First-principles data

At the GGA-PBEsol level, Zr7N8 (No. 2) shows a volume of 12.4 A^3/atom.
According to r²SCAN+rVV10, Sr2YCu3O7 (No. 47) has an enthalpy of formation of -2.14 eV per atom.
At the r²SCAN level, a (010)-oriented surface of ZnAl2GeN4 (No. 31) shows a valence band maximum below the vacuum level of 5.48 eV.
According to r²SCAN+U, Zn2FeCr3O8 (No. 166) has a volume of 10.4 A^3/atom.
At the r²SCAN level, YRh2Sn (No. 139) shows an enthalpy of formation of -0.82 eV per atom.
According to r²SCAN+rVV10, the (001) surface of SbAsS3 (Pnma) has a γ_surf of 0.19 J/m².
According to r²SCAN, Nd2InTe (R-3m) (elements: metals) has a minimum swap energy ΔE_swap over pairs of unlike atoms of 0.50 eV.
According to r²SCAN, BaLa2Fe2O7 (No. 139) has a compression modulus of 159 GPa.
According to r²SCAN, CaMgTi2O6 (No. 137) has a compression modulus of 203 GPa.
According to r²SCAN, ZrSnTe4 (No. 36) has a density ρ of 5.92 g cm⁻³, an energy above the convex hull of competing phases of -5 meV per atom and a cohesive energy Ec of 3.64 eV per atom.
According to r²SCAN, MoNiP (No. 189) has a compression modulus of 257 GPa.
According to HSE, In3AlO6 (R-3) has a theoretical smallest direct gap of 3.49 eV and a theoretical Eg^SOC of 3.34 eV.
According to an estimate of Ce³⁺'s light (r²SCAN+U ΔSCF and a learned potential's force constants), shortite Na2Ca2(CO3)3 has a predicted Stokes shift ΔS of the Ce³⁺ activator of 0.31 eV and an estimated spectral width of each of the two luminescence bands of trivalent cerium at 300 K of 232 meV.
According to r²SCAN+rVV10, Co2AsTe2 (No. 194) has a compression modulus of 58 GPa.
At the the study of a molecule's splitting in DFT (r²SCAN, on a path from the gas that only a learned potential relaxed) level, a (10-14)-oriented surface of Nb3O (No. 167) (remark: on (10−14)) shows a kinetic barrier to dissociative adsorption of H2 gas with the r2SCAN meta-GGA of 0 eV.
According to r²SCAN, Ga4SnO8 (No. 12) has a density ρ of 5.81 g cm⁻³, an energy above the convex hull of competing phases of 10 meV per atom and a cohesive energy Ec of 4.90 eV per atom.
At the r²SCAN level, Ba3Pb2O7 (I4/mmm) shows a density ρ of 7.68 g cm⁻³, an energy above the convex hull of competing phases of 6 meV per atom and a cohesive energy Ec of 4.72 eV per atom.
According to DD-r²SCANH with spin-orbit coupling, BaLa4Ti4O15 (P3c1) has a theoretical energy band gap of 5.01 eV. Measurements on BaLa4Ti4O15 (P-3c1) find a band gap of 3.85 eV (powder, diffuse reflectance onset).
At the r²SCAN level, a (100)-oriented surface of Ag2HgSnTe2Se2 (No. 5) (remark: on (100), next to Se and Te) shows a H2 dissociated-state energy with the fragments next to each other (r2SCAN meta-GGA) of 1.02 eV.
According to r²SCAN, Ni2Zn13 (No. 2) has a volume of 13.8 A^3/atom.
According to r²SCAN+rVV10, Sb2O2(SeO3) (No. 39) has an electron polaron level below the CBM of 2.97 eV, a self-trapping energy EST for electrons of 1.16 eV and a self-trapping energy of a metal- or metalloid-centered electron polaron of 0.00 eV.
According to r²SCAN+rVV10, AgScO2 (P63/mmc) has a modulus of rigidity (G) of 38 GPa and an elastic modulus (E) of 105 GPa.
At the r²SCAN+rVV10 level, Er4Sb3Se (No. 166) shows an enthalpy of formation of -1.52 eV per atom.
According to r²SCAN, the He interstitial (He_i) in NiCu15 (No. 187) has a single-atom helium binding energy in the host of -3.97 eV, a change in cell volume induced by one extra helium atom of 9.6 Å³ and a net spin moment change of the simulation cell after inserting one helium atom of 0.00 μ_B.
According to HSE, Cu3AsSeS3 (No. 8) has a theoretical smallest direct gap of 1.01 eV, a density ρ of 4.76 g cm⁻³ and an energy above the convex hull of competing phases of 6 meV per atom.
At the r²SCAN level, Ca4AuCd3 (Pmm2) shows a modulus of rigidity (G) of 12 GPa and an elastic modulus (E) of 32 GPa.
According to the study of doping limits (r²SCAN+rVV10, against HSE06's band edges), Cu2HgSnTe4 (No. 121) has an n-type doping limit below the CBM of -0.007 eV and a p-type pinning level E_pin − E_VBM of -0.08 eV.
At the r²SCAN level, Ca3BiMn4O12 (No. 6) shows a net magnetic moment μ of 0.65 Bohr magnetons per atom.
According to r²SCAN, Ba3Ga3N5 (No. 15) has a volume of 17.4 A^3/atom. Experimentally, it has a volume of 17.38 Å³/atom (293 K, diffraction).
At the r²SCAN level, NaTa3O8 (Ibam) shows a density ρ of 8.70 g cm⁻³, an energy above the convex hull of competing phases of 8 meV per atom and a cohesive energy Ec of 6.99 eV per atom.
At the r²SCAN level, the neutral O vacancy (V_O) in La8MgAl7O24 (No. 221) shows a vacancy-induced change in total magnetic moment of 0.00 μ_B.
According to r²SCAN+rVV10, Ti6ON5 (No. 12) has an enthalpy of formation of -2.16 eV per atom.